At the PBEsol level, monoclinic titanium molybdenum tantalum carbide TiMoTaC3 in C2/c, #15 shows a density of electronic states g(E) within roughly 0.4 eV on either side of the Fermi level of 0.388 states/eV per atom and an energy per atom referenced to the Imm2 atomic arrangement of -0.396 meV atom⁻¹.
At the SOGGA level, monoclinic SiSe2 in C2/m, #12 shows an incompressibility of 62 GPa.
At the HSE03 level, tetragonal potassium copper sulfide KCu4S3 in P4/mmm, #123 (+2% biaxial strain in the (001) plane) shows a calculated band gap of 0.00 eV. Experiment gives unstrained KCu4S3 (P4/mmm) a band gap of 0 eV (metallic, no gap).
At the SCAN level, hexagonal Ti-Ga-Sn compound Ti4GaSn in P-6m2, #187 (remark: doubtful: it includes the strain energy of another functional's geometry) shows a formation energy per atom of -0.44 eV per atom.